Computed values

1. Ag2CuSbTe4 in I-42m: r2SCAN density of states within about 0.2 eV of the Fermi energy 0.352 states/eV per atom
2. KTaO3 in Pm-3m, +0.5% uniaxial strain along [110]: PBEsol (remark: without LO-TO splitting) highest optical phonon frequency at Γ 533 cm⁻¹; vs experiment: unstrained KTaO3 (Pm-3m): highest zone-centre phonon = 543 cm⁻¹ (powder, 300 K, infrared reflectivity)
3. ZnZrO3 in No. 148: r2SCAN+rVV10 cell volume per atom 11.6 Å³ per atom
4. alpha-SnS in No. 62, -1% biaxial strain in the (100) plane: LDA cell volume per atom 22.7 Å³ per atom; vs experiment: unstrained SnS (Pnma): volume = 24.54 Å³/atom (diffraction)
5. CsRbLi2S2 in P4mm: evGW0@PBEsol computed E_gap 4.44 eV
6. CuBiOTe in P4/nmm: rev-vdW-DF2 density of states within about 0.2 eV of the Fermi energy 0.111 states/eV per atom
7. CsZnP in No. 194: PBEsol bulk modulus B0 38 GPa
8. LiNbO3-type ZnTiO3: SOGGA cell volume per atom 10.2 Å³ per atom
9. ordered Sc0.25Al0.75N in No. 38, +1% biaxial strain in the (010) plane: PBEsol (remark: without LO-TO splitting) highest optical phonon frequency at Γ 710 cm⁻¹
10. NaMoAl2F6 in No. 225: PBEsol magnetic moment 0.30 μB per atom
11. Ti2MoGa in No. 123: PET-OMat-S (machine-learned potential) E_form -0.39 eV atom⁻¹
12. ordered Mg0.5Cd0.5O in No. 160, at 4 GPa: PET-OMAD-S (machine-learned potential) cell volume per atom 13.5 Å³ per atom
13. Hf2GeAs3 in No. 115: LDA density of states within about 0.2 eV of the Fermi energy 0.325 states/eV per atom
14. monoclinic NiWO4, +1.5% biaxial strain in the (010) plane: r2SCAN (remark: not the ground state) largest local magnetic moment (spin contribution) 1.685 Bohr magnetons, energy difference ΔE with respect to the unstrained lattice 4.285 meV/atom, avg. in-plane stress (+ = tension) 4.255 GPa; vs experiment: NiWO4 (P2/c): ordered moment = 2.25 μB (for Ni, by neutron diffraction, on a single crystal)
15. Cs2MgPbCl6 in Fm-3m: vdW-DF3-opt1 cell volume per atom 29.7 Å³ per atom
16. ordered In0.25Al0.25Ga0.5Te0.25Se0.75 in No. 8: HSE06+D3(BJ) orientationally averaged effective hole mass (harmonic average) 0.289 m₀, modulus of rigidity (Hill average) 20.36 GPa, Hill-averaged Young's modulus 50.61 GPa, maximum zone-centre vibrational frequency of the computational cell 390.3 cm⁻¹, energy relative to the composition-weighted average of InGa3TeSe3 and InAl3TeSe3 in their Cm forms -3.090 meV/atom, ν_VRH 0.243